## MnFe3 (P4/mmm), +3% biaxial strain in the (100) plane
optB88-vdW results
total magnetic moment per atom: 1.80 μ_B/atom

## La2CoSiO6 (P4/mmm)
WC results
total magnetic moment per atom: 0.17 μ_B/atom

## MnRhNiSn (F-43m)
GGA-PBEsol results
total magnetic moment per atom: 1.06 μ_B/atom
experimental value: MnRhNiSn (L2_1 Heusler, Fm-3m): saturation moment per atom = 1.01 μB

## infinite-layer CaCoO2 (P4/mmm), +1.6% uniaxial strain along [100]
BLYP+U results
total magnetic moment per atom: 0.66 μ_B/atom

## Lu2Mn3B2P4 (Cmmm)
GGA-PBE results
total magnetic moment per atom: 0.28 μ_B/atom

## Eu2Y3Co5Ga (Cmcm)
PBE+U results
total magnetic moment per atom: 1.03 μ_B/atom

## Gd5Fe4Ni2In11 (Cmmm)
PBE+U results
total magnetic moment per atom: 1.33 μ_B/atom

## MnCuPd2 (Pmmm)
GGA-PBE results
remark: not the ground state
total magnetic moment per atom: 1.10 μ_B/atom

## WMn3Zn4 (P4/mmm)
GGA-PBEsol results
total magnetic moment per atom: 1.16 μ_B/atom

## Li2MnCoAs2 (P-4m2), +0.8% uniaxial strain along [100]
GGA-PBE results
remark: doubtful
total magnetic moment per atom: 0.25 μ_B/atom

## SrCaV4O8 (Imm2)
PBE+U results
total magnetic moment per atom: 0.57 μ_B/atom

## Ba5V4O15 (P-3m1)
r²SCAN results
total magnetic moment per atom: 0.00 μ_B/atom

## RuRhBr6 (P-31m)
r2SCAN+rVV10 results
total magnetic moment per atom: 0.13 μ_B/atom

## MnP-type FeAs (Pnma), +2.4% biaxial strain in the (010) plane
GGA-PBE results
total magnetic moment per atom: 0.00 μ_B/atom

## SbMnO3 (P6_3/mmc)
GGA-PBE results
total magnetic moment per atom: 0.80 μ_B/atom

## MnSe (P63/mmc)
GGA-PBEsol results
remark: not the ground state
total magnetic moment per atom: 1.98 μ_B/atom

## CrTe2 (Pa-3), spins alternating (001) planes
GGA-PBEsol results
total magnetic moment per atom: 0.00 μ_B/atom
experimental value: CrTe2 (P-3m1): saturation moment per atom = 0.5667 μB

## AgCrSeTe (R3m), +3% biaxial strain in the (0001) plane
optB88-vdW results
total magnetic moment per atom: 0.75 μ_B/atom

## MoVS2Se2 (P3m1), +1.5% biaxial strain in the (0001) plane
PBE+D3(BJ) results
total magnetic moment per atom: 0.13 μ_B/atom

## MgSb2VO6 (R3)
PBE+U results
total magnetic moment per atom: 0.10 μ_B/atom

## Na4CuPdF8 (P-1)
GGA-PBEsol results
total magnetic moment per atom: 0.07 μ_B/atom

## NaMnAs (P4/nmm)
revPBE results
total magnetic moment per atom: 0.00 μ_B/atom

## CaZrFe4 (F-43m)
GGA-PBE results
total magnetic moment per atom: 0.92 μ_B/atom

## MnTiO3 (R3c)
vdW-DF-C09 results
total magnetic moment per atom: 0.00 μ_B/atom

## VTaSe4 (P-6m2), -3% biaxial strain in the (0001) plane, other dimensions held
GGA-PBE results
total magnetic moment per atom: 0.15 μ_B/atom

## NiFe (R-3m)
GGA-PBEsol results
total magnetic moment per atom: 1.60 μ_B/atom
experimental value: Fe0.5Ni0.5 (alloy, Fm-3m): saturation moment per atom = 1.65 μB (magnetisation)

## RuAg2 (Fm-3m)
GGA-PBEsol results
total magnetic moment per atom: 0.63 μ_B/atom

## MgCo3O4 (P2/m), -3.6% uniaxial strain along [010]
GGA-PBEsol results
total magnetic moment per atom: 0.00 μ_B/atom

## CoCu (P-6m2)
BLYP results
total magnetic moment per atom: 0.85 μ_B/atom

## MnPtNi6 (Pmm2)
revPBE results
total magnetic moment per atom: 0.93 μ_B/atom

## VNbS4, 2D form
GGA-PBE results
total magnetic moment per atom: 0.29 μ_B/atom

## Co2PCl (R3m), at 4 GPa
rev-vdW-DF2 results
total magnetic moment per atom: 0.35 μ_B/atom